compound, symmetry, case, method, volume [Å^3/atom], experiment
hafnium zirconate (HfZrO4), Pc, -, DFT (PBEsol), 11.1, -
CdZn5S4Se2, P3m1, at 1 GPa, Stillinger-Weber (force field), 21.3, -
KRuSe2, R3m, -, BLYP, 24.9, -
Al2TeSe4, I4/m, -, DFT (PBEsol), 25.1, -
AgCdCaBa, Amm2, -, r2SCAN meta-GGA, 33.9, -
AlGa2Y2N5, R3m, -, HSE06 hybrid DFT, 13.8, -
InGa3As2Sb2, Amm2, at 6 GPa, PET-OMAD-S (machine-learned potential), 24.6, -
MoCdN2, P63mc, -, HSE06 hybrid DFT, 11.7, -
rutile hafnium dioxide, -, (001) in-plane biaxial strain of -2%, DFT (PBEsol), 12.0, unstrained HfO2 (P21/c): volume = 11.53 Å³/atom (diffraction)
Ca2CrN2, C2/m, -, DFT (PBEsol), 15.1, -
CrZnF6, R-3, +1.2% uniaxial deformation along [0001], r2SCAN meta-GGA, 11.9, -
Ti2SiGe3, Cm, -, r2SCAN meta-GGA, 15.5, -